{"compound": "2H-PbI2", "space_group": "P-3m1", "method": "DD-r2SCANH with spin-orbit coupling", "computed band gap Eg [eV]": 2.5, "experiment": "band gap 2.34 eV (298 K)"}
{"compound": "K2Cu2ZrS4", "space_group": "C2/m, No. 12", "method": "HSE06", "computed band gap Eg [eV]": 0.7}
{"compound": "CsLiCdSe2", "space_group": "I-4m2", "method": "HSE06", "computed band gap Eg [eV]": 2.7}
{"compound": "CsScO2", "space_group": "P6_3/mmc, No. 194", "method": "HSE06", "computed band gap Eg [eV]": 3.8}
{"compound": "ScAs", "space_group": "P6_3/mmc, No. 194", "method": "r2SCAN", "computed band gap Eg [eV]": 0.0, "experiment": "ScAs (Fm-3m): band gap 0 eV (metallic, no gap)"}
{"compound": "CsAc2CuTeSe3", "space_group": "Cmcm, No. 63", "method": "HSE06", "computed band gap Eg [eV]": 2.2}
{"compound": "CuNbO3", "space_group": "R3c", "method": "HSE06", "computed band gap Eg [eV]": 1.7, "experiment": "CuNbO3 (monoclinic, C2/m): band gap 2.0 eV"}
{"compound": "Tm2S3", "space_group": "P2_1/m, No. 11", "method": "HSE06", "remark": "4f levels left out", "computed band gap Eg [eV]": 2.0, "experiment": "Tm2S3 (cubic): band gap 2.43 eV"}